{"formula": "rutile GeO2", "sg": "P42/mnm", "xc": "B3LYP", "mean atomic volume [Å³ per atom]": 9.5, "lab value": "volume = 9.22 Å³/atom (diffraction)"}
{"formula": "tetragonal Al4HfTa2", "sg": "I4/mmm, no. 139", "xc": "GGA-PBEsol", "remark": "doubtful: the average over energy may be far from the value at the Fermi level itself, and can even change the other way", "DOS near E_F (about ±0.2 eV) [states/eV per atom]": 0.326}
{"formula": "In2S2Te", "sg": "I41md", "xc": "GGA-PBEsol", "conduction-band effective mass [m_0]": 0.21}
{"formula": "monoclinic In2Sn", "sg": "C2/m, no. 12", "xc": "SG4", "remark": "doubtful", "DOS near E_F (about ±0.2 eV) [states/eV per atom]": 0.447}
{"formula": "rhombohedral AlInO3", "sg": "R3m, no. 160", "xc": "GGA-PBEsol", "static k value": 10.2}
{"formula": "tetragonal AuHfPd2", "sg": "I4/mmm, no. 139", "xc": "GGA-PBEsol", "enthalpy of formation [eV/atom]": -0.78}
{"formula": "monoclinic Ga5Sc4Si3", "sg": "Cm, no. 8", "xc": "PET-OMAD-S (machine-learned potential)", "remark": "doubtful: the cell and its end members may not have kept one structure", "mixing energy relative to ScSi2 and ScGa2 in the Cmcm structure [meV/atom]": 37.79}
{"formula": "K2NaZnF6", "sg": "I4/m", "xc": "r²SCAN", "remark": "doubtful", "softest optical mode frequency at q = 0 (negative if unstable) [cm^-1]": 21.57}
{"formula": "monoclinic Ag4KNb2S8Tl", "sg": "Pm, no. 6", "xc": "GGA-PBEsol", "remark": "doubtful", "conduction-band effective mass [m_0]": 1.46}
{"formula": "triclinic AgCuO10Te4", "sg": "P-1, no. 2", "xc": "HISS", "net magnetic moment μ [μB per atom]": 0.00}
{"formula": "monoclinic AlGa2P2Sb", "sg": "Cm, no. 8", "xc": "r²SCAN", "mass density [g/cm³]": 4.229, "average distance from each atom to its closest neighbor [Å]": 2.408, "cell parameter a [Å]": 13.31, "b [Å]": 4.018, "unit cell dimension c [Å]": 5.678, "β angle of the conventional unit cell [degrees]": 115.1}
{"formula": "D022 Pd3V", "xc": "HISS", "calculated bandgap energy [eV]": 0.00}